| Crystal | Symmetry | System | Theory | Remark | Result | expt. |
|---|---|---|---|---|---|---|
| Rb2O8IBr | No. 119 | at 7.5 GPa | r2SCAN meta-GGA | - | volume 15.9 Å³/atom | - |
| Hg3BeS2Se2 | No. 35 | - | HSE06 hybrid DFT | - | computed smallest direct gap 1.174 eV; median energy of the optical transitions 4.863 eV | - |
| HfZr3Sb2As2 | P3m1 | - | HSE06 hybrid DFT | - | computed band gap 0.00 eV | - |
| LaAlSiO | No. 186 | at 7.5 GPa | GGA-PBEsol | - | hole mass (harmonic mean over directions) 0.859 m_e | - |
| Cu4CoSi2S7 | No. 5 | - | TASK | not the ground state | hole mass (harmonic mean over directions) 1.608 m_e; largest spin moment on one atom 2.425 μB | - |
| Al2GaSe3 | No. 12 | - | MGGAC | - | mean electron mass 0.73 m_e | - |
| TcAgF6 | No. 148 | - | r2SCAN meta-GGA | - | energy of formation -1.96 eV/atom | - |
| MnCo3 | No. 194 | on the lattice of WCo3 | HISS | doubtful: a control may not isolate what it is meant to, or may not be quite as described | net moment 2.55 μB/atom | unstrained Co0.75Mn0.25 (alloy, Fm-3m): saturation moment per atom 0.5 μB (magnetisation) |
| Ca5Se4Te | I4/m | - | PET-OMAD-S+D3(BJ) (machine-learned potential) | - | shear modulus (Hill average) 33.56 GPa; Young's modulus (Hill average) 82.77 GPa; elastic constant C11 115.8 GPa; elastic constant C12 25.96 GPa; elastic constant C13 13.64 GPa; elastic constant C33 126.8 GPa | - |
| ordered ZnS0.5Se0.5 | No. 8 | +1% uniaxial strain along [100], other dimensions held | DFT-LDA | - | hole mass (harmonic mean over directions) 0.346 m_e | - |
| MgAl2Nb6C3 | No. 8 | Cm order with 33% unlike pairs | HSE06 hybrid DFT | doubtful: it includes the strain energy of another functional's geometry | energy of formation -0.57 eV/atom | - |
| C4H2N2O4 | P21/c | at 4.5 GPa | r2SCAN+D3(BJ)-ATM | - | volume 8.5 Å³/atom | C4H2N2O4 (P21/c) at ambient pressure: volume 10.12 Å³/atom (293 K, diffraction) |
| Cr2CoGe | P4/mmm | - | HSE06 hybrid DFT | doubtful: the cell is unstable against strain in DFT | elastic constant C11 231.9 GPa; elastic constant C12 313.2 GPa; elastic constant C13 176.4 GPa; elastic constant C33 403.1 GPa; elastic constant C44 112.9 GPa | - |
| InAsS3Se | No. 1 | - | HSE06 hybrid DFT | - | density 3.636 g/cm³; mean distance to the nearest neighbour 2.247 Å; lattice constant a 5.874 Å; lattice constant b 5.992 Å; lattice constant c 6.284 Å; mean distance from the As site to its 4 nearest neighbours 2.206 Å | - |
| FePdNi6 | No. 123 | - | r2SCAN meta-GGA | without LO-TO splitting | top optical phonon 279 cm-1 | - |
| CuGeO3 (copper germanate) | No. 14 | -1.5% biaxial strain in the (001) plane | r2SCAN meta-GGA | - | longest distance from O to its first shell of neighbours 2.055 Å; strain normal to the (001) plane 1.258 % | - |